{"compound": "HfZrSn₂S₈", "space_group": "C2/m, #12", "system": "+1% uniaxial strain along [010], other dimensions held", "method": "DFT-r2SCAN", "electron effective mass m* [mₑ]": 0.24}
{"compound": "LiGaO₂", "space_group": "P4₁2₁2, #92", "method": "optB88-vdW", "electron effective mass m* [mₑ]": 0.41}
{"compound": "CsTlP₂S₆", "space_group": "Imm2, #44", "system": "+2.4% biaxial strain in the (100) plane", "method": "PBE0@PBE", "theoretical band gap [eV]": 3.56}
{"compound": "CaZrNP", "space_group": "R3m", "method": "PET-OMAD-S (machine-learned potential)", "bulk elastic modulus [GPa]": 117}
{"compound": "Li₂CuN", "space_group": "P3m1, #156", "system": "+4.5% uniaxial strain along [11-20], other dimensions held", "method": "DFT-PBE", "density of states within about 0.2 eV of the Fermi energy [states/eV per atom]": 0.074, "E_strain [meV atom⁻¹]": 7.727, "uniaxial stress (tension positive) [GPa]": 4.432}
{"compound": "ZrTaSi2", "space_group": "Pmc21", "method": "vdW-DF-cx", "remark": "doubtful: it includes the strain energy of another functional's geometry", "formation energy per atom [eV atom⁻¹]": -0.68}
{"compound": "Mn2P2S3Se3", "space_group": "R3", "system": "+3% biaxial strain in the (0001) plane, other dimensions held", "method": "rev-vdW-DF2", "net magnetization [Bohr magnetons per atom]": 0.00}
{"compound": "Mn2NiCuSb2", "space_group": "R3m", "method": "DFT-PBEsol", "unit cell dimension a [Å]": 4.175, "unit-cell parameter c [Å]": 20.47, "ρ_calc [g cm⁻³]": 7.669, "mean nearest-neighbour distance [Å]": 2.528}
{"compound": "CSi₂O₆", "space_group": "C2, #5", "method": "DFT (LDA)", "direction-averaged hole mass mh (harmonic mean) [mₑ]": 2.721}
{"compound": "BaCdMgTeO₆", "space_group": "F-43m, #216", "method": "DFT-PBEsol", "remark": "without LO-TO splitting", "highest-frequency Γ mode without LO–TO splitting [1/cm]": 776}
{"compound": "W3Mo2Si10", "space_group": "C2/m", "system": "+3% uniaxial strain along [010]", "method": "DFT-PBEsol", "cell volume per atom [Å3/atom]": 13.6}
{"compound": "Al₃B₅As₈", "space_group": "Cm, #8", "system": "-2% biaxial strain in the (010) plane", "method": "r2SCAN+D4", "theoretical band gap [eV]": 0.00}
{"compound": "BaAu5", "space_group": "P6/mmm", "system": "+4.5% uniaxial strain along [1-100]", "method": "DFT-PBEsol", "cell volume per atom [Å3/atom]": 21.7, "experimental value": "unstrained BaAu5 (P6/mmm): volume 21.23 Å³/atom (diffraction)"}
{"compound": "Mn₅FeSn₂", "space_group": "Amm2, #38", "system": "-1.2% biaxial strain in the (010) plane", "method": "DFT-PBE", "density of states within about 0.2 eV of the Fermi energy [states/eV per atom]": 0.822, "degree of spin polarisation around EF [%]": 6.76, "largest single-site spin moment (m_max) [μB]": 1.736, "E_strain [meV atom⁻¹]": 3.559, "avg. in-plane stress (+ = tension) [GPa]": -3.422}
{"compound": "GeSi₂N₄", "space_group": "Pm, #6", "system": "-0.5% biaxial strain in the (100) plane", "method": "DFT-PBEsol", "cell volume per atom [Å3/atom]": 11.1}
{"compound": "La2ScTiO6", "space_group": "Fm-3m", "method": "AM05", "density of states within about 0.2 eV of the Fermi energy [states/eV per atom]": 0.408}
{"compound": "TaNbN₂", "space_group": "C2, #5", "method": "WC", "remark": "doubtful", "electron effective mass m* [mₑ]": 0.48}
{"compound": "LiAgGa₂Si₂", "space_group": "P-3m1, #164", "method": "DFT-PBE", "remark": "doubtful", "unit cell dimension a [Å]": 4.134, "unit-cell parameter c [Å]": 7.247, "shortest Ga nearest-neighbour distance [Å]": 2.443, "largest Ga–ligand distance in the first coordination shell [Å]": 2.796}
{"compound": "wurtzite ZnSe", "space_group": "P63mc", "method": "DFT-PBEsol", "ρ_calc [g cm⁻³]": 5.336, "mean nearest-neighbour distance [Å]": 2.442, "unit cell dimension a [Å]": 3.982, "unit-cell parameter c [Å]": 6.544, "⟨d⟩ from the Se site to its 4 NNs [Å]": 2.443, "experimental value": "density 5.26 g/cm³ (wurtzite, 300 K), a = 3.98, c = 6.53 Å (wurtzite)"}
{"compound": "PdAu", "space_group": "R-3m, #166", "system": "+2.4% uniaxial strain along [1-100]", "method": "DFT-PBE", "remark": "doubtful: the average over energy may be far from the value at the Fermi level itself, and can even change the other way", "density of states within about 0.2 eV of the Fermi energy [states/eV per atom]": 0.669}
{"compound": "LaBiAl₂O₆", "space_group": "I-42m, #121", "method": "DFT-PBEsol", "electron effective mass m* [mₑ]": 0.29}
{"compound": "PdAu2CdZn4", "space_group": "R-3m", "method": "DFT-PBE", "density of states within about 0.2 eV of the Fermi energy [states/eV per atom]": 0.262}
{"compound": "RbOH", "space_group": "Cmcm, #63", "system": "-2% biaxial strain in the (001) plane", "method": "DFT-PBE", "largest Rb–ligand distance in the first coordination shell [Å]": 3.228, "strain perpendicular to the (001) plane [%]": 0.995}
{"compound": "Hf3Zr2N5", "space_group": "Immm", "system": "-2% biaxial strain in the (100) plane", "method": "DFT-PBE", "density of states within about 0.2 eV of the Fermi energy [states/eV per atom]": 0.290, "E_strain [meV atom⁻¹]": 15.89, "avg. in-plane stress (+ = tension) [GPa]": -11.12}